First-principles data

1. MgSn(OH)6 in R3: r2SCAN+rVV10 cell volume per atom 8.2 Å³ per atom
2. NiRuSb6 in C2/m: r2SCAN ρ 7.52 g/cm3, energy above the convex hull of competing phases -32 meV/atom, cohesive energy per atom 3.49 eV/atom, electronic DOS g(EF) 0.01 per eV per atom
3. CsAuBrCl2 in I4/mmm: HSE06 calculated minimum direct energy gap 1.14 eV
4. Li2IrO4 in P2/c: r2SCAN magnetization M 0.40 μB per atom
5. Cs2Mn2PN in P4mm: r2SCAN formation energy per atom -0.44 eV/atom
6. Na2VBr4 in Cmmm: r2SCAN+U formation energy per atom -1.54 eV/atom
7. RbInSe2 in C2/c: r2SCAN+rVV10 formation energy per atom -1.12 eV/atom
8. SrSiH8 in I-4m2: PBE magnetization M 0.00 μB per atom
9. NbMnAl in P-62m: r2SCAN largest site-resolved magnetic moment 3.36 μB, net magnetization 0.62 T, magnitude of the spin polarization at the Fermi level 53 %, energetic preference for ferromagnetism over the lowest-lying alternative ordering 44 meV per magnetic atom
10. Tl2Hg2CdTe4 in C2/c: r2SCAN+rVV10 cell volume per atom 32.4 Å³ per atom
11. HgPt2I6 in P1: r2SCAN ρ 6.33 g/cm3, energy above the convex hull of competing phases 29 meV/atom, cohesive energy per atom 2.38 eV/atom
12. Zr2TeBr6 in C2/m: r2SCAN+rVV10 formation energy per atom -1.47 eV/atom
13. CsP2N3F2 in P31m: HSE06 calculated bandgap 6.38 eV
14. LiFe4Al8 in I4/mmm: r2SCAN ρ 3.98 g/cm3, cohesive energy per atom 4.00 eV/atom, electronic DOS g(EF) 0.445 per eV per atom
15. Mn2ON in Cm: r2SCAN+rVV10 cell volume per atom 11.6 Å³ per atom
16. La3NbO6 in R-3c: PBE formation energy per atom -2.98 eV/atom
17. Mn3V2O8 in Cmce: r2SCAN+U (remark: the magnetic order is undecided) magnetization M 0.00 μB per atom
18. Th2Ta6O19 in P63/m, ISPIN = 1: r2SCAN calculated minimum direct energy gap 3.79 eV
19. Na3GaP2 in Ibam: r2SCAN cell volume per atom 22.6 Å³ per atom
20. MnGa4O8 in C2/m: r2SCAN+U (remark: the magnetic order is undecided) magnetization M 0.23 μB per atom
21. Cs2InGaSe4 in C2/m: HSE06 calculated bandgap 2.04 eV
22. LiBiTe2 in I41/amd: rev-vdW-DF2 cell volume per atom 29.8 Å³ per atom
23. TlI in P63/mmc: r2SCAN+rVV10 cell volume per atom 52.5 Å³ per atom; vs experimental value: TlI (Pm-3m): volume = 36.99 Å³/atom (diffraction)
24. Li4Ni3F12 in R-3: r2SCAN (remark: the magnetic order is undecided) magnetization M 0.21 μB per atom